Crystal; Space group; measured; Theory; Result
Br5Cs2NbO; I4mm, no. 107; -; GW (G0W0@r2SCAN); calculated band gap 3.8 eV
I5InSi; P2_1/m, no. 11; -; r2SCAN+rVV10; net magnetic moment μ 0.0 Bohr magnetons per atom
CaCl6LiRh; P-31c, no. 163; -; r2SCAN; net magnetic moment μ 0.0 Bohr magnetons per atom
NaPdTl; Fmmm, no. 69; -; r2SCAN; volume 22 A^3/atom
K4MgO12Te3; Im-3m, no. 229; -; HSE06; calculated lowest direct bandgap 1.79 eV
LaY4N5; C2/m; -; r2SCAN; net magnetic moment μ 0.0 Bohr magnetons per atom
F6KV2; P4/mmm, no. 123; -; r2SCAN; E_form -3.2 eV per atom
CuGeSc; P-6m2, no. 187; -; r2SCAN; volume 16 A^3/atom
RbNaCu2O4; P21/m; -; r2SCAN+rVV10; "average sound velocity v_m 2.09 km s⁻¹; highest acoustic velocity v_max over all propagation directions 7.68 km s⁻¹; slowest speed of sound in any crystal direction 1.31 km s⁻¹; longitudinal acoustic impedance of the polycrystalline aggregate 17.1 MRayl; Cahill's glass limit of the phonon thermal conductivity at 300 K 0.72 W/(m K)"
GaHfO6Ta; P312, no. 149; -; HSE06; calculated band gap 5.1 eV
NiS6Ta3; P6_322, no. 182; -; r2SCAN+rVV10; "maximum local magnetic moment 1.16 μB; net magnetization 0.00 T; modulus of the electron spin polarization P(E_F) 0.0 %; energy advantage of parallel spin alignment over the best alternative arrangement -17 meV per magnetic atom"
KClO4; I41/a; KClO4 (Pnma): formation enthalpy = -430.1 kJ/mol (298 K); PBE0; E_form -0.6 eV per atom
B3O6Y; Cc, no. 9; -; r2SCAN; "density 4.44 g/cm^3; atomization energy per atom 6.84 eV per atom"
Hg2Na5; C2/c, no. 15; -; PBE; volume 31 A^3/atom
Si2O2NF; P21; -; optB86b-vdW; "calculated ΔE (lowest direct gap − fundamental gap, free-standing 1L) 0.00 eV; monolayer ionization potential 8.33 eV; work function difference ΔΦ between the two faces of a free-standing layer 0.00 eV; calculated band gap increase from bulk to freestanding monolayer 0.20 eV; isolated-layer net areal moment density m/A 0 μB per nm²"
kagome FeSn; P6/mmm, no. 191; -; PBE; E_form 0.0 eV per atom
Cl6IrK2; Fm-3m, no. 225; -; PBE; volume 27 A^3/atom
Co2Mn3Y; Cmmm, no. 65; -; r2SCAN; "density 6.65 g/cm^3; atomization energy per atom 3.93 eV per atom; Fermi-level density of states 0.545 per eV per atom"
B4Co2NbTa; Pmc2_1, no. 26; -; r2SCAN; volume 9 A^3/atom
Br4Cs2I2Sn; P4_2/mnm, no. 136; -; r2SCAN+rVV10; net magnetic moment μ 0.0 Bohr magnetons per atom
Ca2CrO6Ru; P2_1/c, no. 14; -; r2SCAN; "density 4.97 g/cm^3; atomization energy per atom 5.47 eV per atom"
NiAs-type BiNi; -; -; r2SCAN; "density 11.56 g/cm^3; formation energy with respect to competing phases 24 meV/atom; atomization energy per atom 3.44 eV per atom; Fermi-level density of states 0.63 per eV per atom"
Ca2LiO4Tl; I4/mmm, no. 139; -; r2SCAN; calculated band gap 1.1 eV
F6H2NaO6P3; Cmc2_1, no. 36; -; r2SCAN+rVV10; "density 2.10 g/cm^3; formation energy with respect to competing phases 13 meV/atom; atomization energy per atom 4.53 eV per atom"
RbNbBr3; P63/mmc; -; r2SCAN+rVV10; E_form -1.3 eV per atom
O4VW; C2/m, no. 12; -; r2SCAN; "maximum local magnetic moment 1.39 μB; net magnetization 0.37 T; modulus of the electron spin polarization P(E_F) 100 %; energy advantage of parallel spin alignment over the best alternative arrangement 9 meV per magnetic atom"
CuLiS; P4/nmm, no. 129; CuLiS (phase not stated): optical gap = 2.0 eV (indirect transition assumed, sputtered film, optical transmission and reflection); HSE06; calculated band gap 2.6 eV
Bi2Pd5; C2/m, no. 12; -; r2SCAN; net magnetic moment μ 0.0 Bohr magnetons per atom
CoI2O2Rb4; Immm, no. 71; -; r2SCAN+rVV10; "maximum local magnetic moment 2.00 μB; net magnetization 0.00 T; energy advantage of parallel spin alignment over the best alternative arrangement -185 meV per magnetic atom"
Br4ScTeZr; P-1, no. 2; -; the learned potential PET-MAD, at its own relaxed structure and not DFT's; "MLIP-relaxed volume 32.43 A^3/atom; ML-potential energy of formation for structures optimised with the same potential -1.637 eV per atom; MLIP energy above competing phases (MLIP-relaxed structures) 55 meV/atom"
fct CoPt; -; net moment = 1.2 μB/atom; PBE; net magnetic moment μ 1.1 Bohr magnetons per atom
B4Ba3O17Si4; P1, no. 1; -; r2SCAN; "density 4.08 g/cm^3; formation energy with respect to competing phases 14 meV/atom; atomization energy per atom 6.51 eV per atom"